Calculated properties

| crystal | symmetry | system | method | result | lab value |
|---|---|---|---|---|---|
| VMoAlGe3 | Cm | - | r2SCAN | mean bond length between the Al site and its 10 nearest neighbours 2.714 angstrom | - |
| Ti2FeCu9 | P4/mmm | lattice parameters set to Ti2FeNi9 values | HSE06 | DOS near EF (about ±0.4 eV) 0.455 states/eV per atom; electron spin polarization in an energy window around EF 4.03 %; largest local spin magnetic moment μ_spin 3.006 Bohr magnetons | - |
| ordered TiSi0.75Ge0.25 | P2/m | +1.5% strain applied along the [100] axis | r²SCAN+rVV10 | DOS near EF (about ±0.2 eV) 0.516 states/eV per atom | - |
| LaYTa2O8 | C2 | +1% equibiaxial strain in (001) | HSE06@PBE | theoretical VBM–CBM gap 5.98 eV | - |
| Cr4Zn2CN | P-3m1 | - | LDA | theoretical VBM–CBM gap 0.00 eV | - |
| Nb2V2Si4As3P | I4mm | - | AM05 | DOS near EF (about ±0.4 eV) 0.285 states/eV per atom | - |
| GdAgOTe | P4/nmm | - | HSE06 | arithmetic mean of the Voigt and Reuss shear moduli 36.53 GPa; aggregate Young's modulus Y (VRH) 93.90 GPa; C11 140.4 GPa; C12 52.06 GPa; C13 45.30 GPa; C33 100.3 GPa | - |
| C4N5S3 | P-1 | - | rVV10 | cell volume per atom 13.6 A^3/atom | volume 13.91 Å³/atom (293 K, diffraction) |
| Rh3Ni3Ru2Al8 | P4/mmm | P4/mmm order with 83% unlike pairs | MN15-L | theoretical VBM–CBM gap 0.00 eV | - |
| CI3F | Pnma | at 4.5 GPa | HSE06+D3(BJ) | theoretical Eg^dir 2.589 eV | - |
| TaNb2MoW12 | Fmmm | at 4 GPa | r2SCAN | lattice constant a 6.342 angstrom; unit-cell parameter b 9.000 angstrom; lattice parameter c 17.93 angstrom; ρ 17.32 g/cc; average nearest-neighbor distance ⟨dNN⟩ 2.731 angstrom; smallest first-neighbour distance of tantalum 2.753 angstrom | - |
| Pb3GeTeSSe2 | C2/m | - | MACE-MPA-0 (machine-learned potential) | formation energy -0.40 eV/atom | - |
| BaSrScNbO6 | R3 | - | HSE06 | ρ 5.640 g/cc; average nearest-neighbor distance ⟨dNN⟩ 2.139 angstrom; lattice constant a 5.763 angstrom; lattice parameter c 14.09 angstrom; mean bond length between the Nb site and its 6 nearest neighbours 1.982 angstrom | - |
| Hg3Mg5S7Se | P3m1 | - | PBEsol | formation energy -0.92 eV/atom | - |
| FePtSe4 | P21/c | lattice parameters set to FeNiSe4 values | HSE06 | theoretical VBM–CBM gap 0.00 eV | - |
| Hg8Ag | I4/mmm | lattice parameters set to Au8Ag values | r2SCAN | average nearest-neighbor distance ⟨dNN⟩ 2.882 angstrom; mean bond length between the Hg site and its 12 nearest neighbours 2.919 angstrom | - |